Calculated properties

r²SCAN gives Sc3Zr in Cmmm (remark: doubtful) a λ_e-ph of 0.868 and an average distance an electron travels between collisions at 300 K of 1.301 nm.
evGW@r2SCAN predicts that GeH3Cl in Cmc21 (at 4.5 GPa) has a calculated bandgap of 7.94 eV.
GGA-PBEsol predicts that tetragonal VWGe2Si2 in P4mm, No. 99 has a density of electronic states g(E) within roughly 0.2 eV on either side of the Fermi level of 0.336 states/eV per atom, a G_H of 150.6 GPa, a Hill-averaged Young's modulus of 355.2 GPa, an elastic stiffness constant C11 of 312.0 GPa, an elastic stiffness constant C12 of 143.0 GPa and an elastic stiffness constant C13 of 91.62 GPa.
GGA-PBEsol predicts that trigonal WRu3N4 in P3m1, No. 156 (lattice fixed to that of WMo3N4) has an average nearest-neighbor distance of 2.003 Å and a mean Ru-site bond distance (CN = 4) of 2.000 Å.
HSE gives trigonal Sn4Ge7Si in P3m1, No. 156 (-3% isotropic strain within the (0001) plane) a calculated bandgap of 0.00 eV.
PET-OMAD-S (machine-learned potential) gives ZnInGaGeN4 in Pm (on the lattice of ZnInGaSnN4) a frequency of the lowest Γ-point optical mode (negative values denote imaginary frequencies) of 105.0 cm⁻¹.
HSE12 predicts that rhombohedral RbLiTlSb in R3m, No. 160 has a calculated bandgap of 0.84 eV.
PET-OMat-S (machine-learned potential) gives trigonal HfTa3Nb2C3 in P3m1, No. 156 a frequency of the lowest Γ-point optical mode (negative values denote imaginary frequencies) of 42.60 cm⁻¹.
HSE gives orthorhombic BaCaIrAgN in Imma, No. 74 ((001)-plane biaxial strain: +1%, cell clamped out of plane) a frequency of the lowest Γ-point optical mode (negative values denote imaginary frequencies) of 18.71 cm⁻¹.
HSE gives trigonal CaInSnH in P3m1, No. 156 a frequency of the lowest Γ-point optical mode (negative values denote imaginary frequencies) of 91.49 cm⁻¹.
HSE predicts that rhombohedral LuInC3N6 in R3, No. 146 has a V/N of 14.8 Å^3/atom.
r²SCAN gives K5H4Cl in Immm (on the lattice of Rb5H4Cl) a calculated bandgap of 3.85 eV.
r²SCAN predicts that chalcopyrite AgGaSe2 (uniaxially strained by +1.6% along [110]) has a strain-induced change in total energy of 1.026 meV/atom and a uniaxial stress (tension positive) of 0.825 GPa.
HSE predicts that hexagonal Ti4AuInC2 in P-6m2, No. 187 has an E_f of -0.77 eV/atom.
GGA-PBEsol predicts that Pb2Ge3Si3 in Amm2 has a V/N of 25.5 Å^3/atom.
r²SCAN gives tetragonal VTa3 in P4/mmm, No. 123 a basal-plane resistivity scaling figure of merit (ρ_0λ) of 4.326 10⁻¹⁶ Ω m² and a (ρλ)_c of 4.148 10⁻¹⁶ Ω m².
GGA-PBEsol predicts that Cu5Si in R32 has a density of electronic states g(E) within roughly 0.2 eV on either side of the Fermi level of 0.282 states/eV per atom.
HSE predicts that Ti4GaGeN2 in P-6m2 has a density of electronic states g(E) within roughly 0.2 eV on either side of the Fermi level of 0.361 states/eV per atom.
GGA-PBEsol gives tetragonal RbAgSe in P4/nmm, No. 129 (remark: doubtful) an orientationally averaged effective hole mass (harmonic average) of 0.684 m₀.
GGA-PBEsol gives WAlO4 in C2/m (-1% biaxial strain in the (001) plane) a frequency of the lowest Γ-point optical mode (negative values denote imaginary frequencies) of 152.8 cm⁻¹.
r²SCAN gives tetragonal Ta4NiCo in I422, No. 97 a density of electronic states g(E) within roughly 0.2 eV on either side of the Fermi level of 0.883 states/eV per atom.
r²SCAN gives trigonal MgHg2Zn3S6 in P3m1, No. 156 (under 0.5 GPa) a calculated bandgap of 1.25 eV.
HSE gives Rh2PtAl in P4/mmm a density of electronic states g(E) within roughly 0.2 eV on either side of the Fermi level of 0.474 states/eV per atom and an average Fermi velocity of 6.563 10⁵ m/s.
SevenNet-0 (machine-learned potential) predicts that tetragonal Mg2SiTe4 in I-42m, No. 121 (remark: doubtful: it relaxed to a cell whose proportions differ from the given one's by over 8%) has a G_H of 10.67 GPa, a Hill-averaged Young's modulus of 27.89 GPa, an elastic stiffness constant C11 of 32.04 GPa, an elastic stiffness constant C12 of 17.90 GPa, an elastic stiffness constant C13 of 20.04 GPa and an elastic stiffness constant C33 of 37.24 GPa.
r²SCAN predicts that Cu2HgSnTe4 in I-42m (+2.25% biaxial strain in the (001) plane) has a cell parameter a of 6.399 Å, a cell length c of 12.02 Å, a D_calc of 6.454 g/cm^3, an average nearest-neighbor distance of 2.662 Å, a d_min(Sn–first shell) of 2.819 Å and a longest center-to-vertex distance in the Sn coordination polyhedron of 2.819 Å. In the lab, unstrained Cu2HgSnTe4 (stannite, I-42m) shows a = 6.191, c = 12.263 Å (300 K). In the lab, unstrained Cu2HgSnTe4 (tetragonal, I-42m) shows a density of 6.81 g/cm³ (calculated from lattice parameters, X-ray diffraction).
PBEsol+DMFT gives B2 RuAl in Pm-3m a highest long-lived on-site d-electron moment in the paramagnetic (PM) phase of 0.124 Bohr magnetons, a largest instantaneous d-electron local moment of 1.409 Bohr magnetons and a quasiparticle mass renormalisation of 1.197.
HSE predicts that rhombohedral Zn3N2 in R-3c, No. 167 (remark: doubtful: it includes the strain energy of another functional's geometry) has an E_f of 0.13 eV/atom. Experiment gives Zn3N2 (Ia-3) a formation enthalpy of -22.18 kJ/mol (298 K).
sX-LDA gives cubic Si3N4 ((111)-plane biaxial strain: +3%, cell clamped out of plane) a calculated direct gap E_g,dir of 3.851 eV, a strain-induced change in total energy of 39.64 meV/atom and a direction-averaged in-plane stress σ_ip (positive for tension) of 25.46 GPa. Experimentally, unstrained Si3N4 (Fd-3m) has a band gap of 5.05 eV.
MACE-MPA-0 (machine-learned potential) predicts that tetragonal Y6Pd2Li3Ag in I4mm, No. 107 has a bulk modulus K of 45 GPa.
HSE gives tetragonal ordered Sc0.875In0.125N in I4/mmm, No. 139 a calculated direct gap E_g,dir of 1.240 eV.
HSE predicts that tetragonal BaLa2Cd in P4mm, No. 99 has an E_f of -0.12 eV/atom.
evGW0@r2SCAN gives rhombohedral MgSc2GeO6 in R3, No. 146 (lattice fixed to that of MgSc2SnO6) a calculated direct gap E_g,dir of 6.314 eV.